Simulation summary

As measured, AlP (F-43m) has a zone-centre TO phonon of 54.5 meV (zincblende). When zinc-blende AlP is calculated with r2SCAN0 (remark: without LO-TO splitting), the maximum zone-center phonon frequency (no LO-TO splitting) is 449 cm⁻¹.
We ran r2SCAN0 on scheelite SrWO4 (space group I41/a) and found that its computed direct band gap is 7.32 eV.
In experiments on Ni2Si (Pnma), the bulk modulus is 147 GPa (orthorhombic Pbnm, x-ray diffraction). We ran HSE06+D3, Reuss's bound, as under hydrostatic pressure on orthorhombic Ni2Si and found that its K0 is 223 GPa.
In the lab, PbBr2 (Pnma) shows an optical gap of 3.97 eV (8 K, polarized reflectance). When cotunnite-type PbBr2 (space group Pnma) (on the r2SCAN+rVV10 structure) is calculated with r2SCAN0, the computed direct band gap is 5.15 eV.
When orthorhombic BiErO9W2 (space group No. 62) (based on the r2SCAN crystal structure) is calculated with G0W0 from PBE (remark: 4f levels left out), the computed band gap is 4.53 eV.
We ran DFT-r2SCAN on zircon GdO4V and found that its polycrystalline shear modulus G is 48.7 GPa, its Poisson coefficient ν in the isotropic approximation is 0.337, its single-crystal elastic constant C11 is 240 GPa, its single-crystal elastic constant C12 is 45.3 GPa, its single-crystal elastic constant C13 is 85.2 GPa and its single-crystal elastic constant C44 is 46.1 GPa.
As measured, F3Ga (R-3c) has a band gap of 9.8 eV. We ran r2SCANh on rhombohedral F3Ga (based on the r2SCAN crystal structure) and found that its computed band gap is 7.38 eV.
When O18Pb2Se5V3 (orthorhombic) is measured, the band gap is 3.14 eV. We ran CAM-B3LYP on orthorhombic O18Pb2Se5V3 (space group No. 62) (structure optimized with r2SCAN+U) and found that its computed band gap is 7.28 eV.
In the lab, NaBr (Fm-3m) shows a static permittivity of 6.4 (table mostly at 300 K). When rock-salt NaBr (space group Fm-3m) is calculated with r2SCAN+D3, the static k value is 5.7.
Experiment gives NNd (Fm-3m) a formation enthalpy of -73 kcal/mol (NaCl type). We ran vdW-DF3-opt2 on cubic NNd (space group No. 225) and found that its ΔEf is -1.56 eV atom⁻¹.
Experimentally, IRb (Fm-3m) has a volume of 49.21 Å³/atom (diffraction). When rock-salt IRb (space group No. 225) is calculated with DFT-PBE, the mean atomic volume is 52.5 Å3/atom.
As measured, GeP (C2/m) has a band gap of 0.9 eV. We ran G0W0 from PBE on monoclinic GeP (space group C2/m) (on the r2SCAN+rVV10 structure) and found that its computed band gap is 1.08 eV.
We ran r2SCAN+D3 on cubic perovskite Cl3MnTl (space group No. 221) (remark: D3 may have made this false) and found that its mean atomic volume is 25.2 Å3/atom.
Experiment gives GeHfO4 (I41/a) a = 4.849 Å (scheelite, X-ray diffraction). When tetragonal GeHfO4 (space group No. 88) is calculated with DFT-PBE, the unit-cell parameter a is 4.900 Å and the lattice constant c is 10.639 Å.
We ran PBE+U on CrGe2LiO6 pyroxene and found that its total magnetic moment per atom is 0.30 Bohr magnetons per atom.
We ran PBE+D3 on cubic perovskite BaO3Zr (remark: the highest of several) and found that its ωLO(Γ) is 682 cm⁻¹.
We ran vdW-DF3-opt2 on monoclinic AsISe (space group No. 14) (remark: it relaxed far from the starting structure) and found that its unit-cell parameter a is 8.734 Å, its b-axis length is 3.914 Å, its lattice constant c is 13.084 Å and its unit-cell angle β is 129.77 degrees.
Experimentally, Co2Ta (Fd-3m) has a = 6.72 Å (β, C15 Cu2Mg type, high-temperature phase). When C15 Co2Ta is calculated with vdW-DF2, the unit-cell parameter a is 6.861 Å.
Experimentally, InLiTe2 (I-42d) has a = 6.419, c = 12.486 Å (tetragonal). When chalcopyrite InLiTe2 is calculated with r2SCAN+rVV10, the unit-cell parameter a is 6.441 Å and the lattice constant c is 12.598 Å.
When CsCl-type AuCs is calculated with DFT-HSE06, the computed direct band gap is 2.03 eV.
We ran r2SCAN+D3 on monoclinic Ba2CuO6Te (space group No. 12) (remark: the highest polar mode's) and found that its long-wavelength transverse optical (TO) phonon frequency is 705 cm⁻¹.
In experiments on Ba2SiO4 (Pnma), the volume is 15.84 Å³/atom (diffraction). We ran rev-vdW-DF2 on orthorhombic Ba2SiO4 (space group Pnma) and found that its mean atomic volume is 15.9 Å3/atom.
Experimentally, P2Pd3S8 (P-3m1) has an optical gap of 2.2 eV (trigonal, approximate). We ran G0W0 from r2SCAN, plus r2SCAN's shift by spin-orbit coupling on trigonal P2Pd3S8 (space group No. 164) (geometry from r2SCAN plus rVV10 nonlocal correlation) and found that its computed band gap is 2.56 eV.
We ran DFT-PBEsol on double perovskite Cs2NaFeCl6 (space group Fm-3m) and found that its highest Γ phonon frequency (with NAC) is 286 cm⁻¹.
Experiment gives BaO8SeV2 (Pnma) a volume of 14.02 Å³/atom (296 K, diffraction). We ran vdW-DF-cx on orthorhombic BaO8SeV2 (space group No. 62) and found that its mean atomic volume is 13.9 Å3/atom.
In experiments on IKO3 (P1), the optical gap is 4.02 eV (single crystal, 298 K, optical absorption edge). We ran HSE06, corrected for spin-orbit coupling on rhombohedral IKO3 and found that its computed band gap is 3.72 eV.
When AsCNb2 MAX phase is calculated with DFT-PBE, the mean atomic volume is 14.4 Å3/atom.
In experiments on GaP (F-43m), the highest zone-centre phonon is 364.8 cm⁻¹ (far-infrared ellipsometry). We ran rev-vdW-DF2 on cubic GaP (remark: without LO-TO splitting) and found that its maximum zone-center phonon frequency (no LO-TO splitting) is 349 cm⁻¹.
When Co3O4 (Fd-3m) is measured, the ordered moment is 3.02 μB (normal spinel, for Co). We ran revPBE+D3 on spinel Co3O4 (remark: D3 may have made this false) and found that its m_spin(Co) is 2.13 μB.
We ran HSE06+D3 on cubic Bi4Ge3O12 (space group No. 220) and found that its ΔEf is -1.51 eV atom⁻¹.
When olivine FeLiO4P is calculated with r2SCAN+rVV10, with HSE06's ε∞, the static k value is 8.0.
We ran LAK on spinel Fe2MnO4 (space group No. 227) and found that its polycrystalline shear modulus G is 66.5 GPa, its isotropic Young's modulus is 175 GPa, its Poisson coefficient ν in the isotropic approximation is 0.319, its single-crystal elastic constant C11 is 222 GPa, its single-crystal elastic constant C12 is 131 GPa and its single-crystal elastic constant C13 is 131 GPa.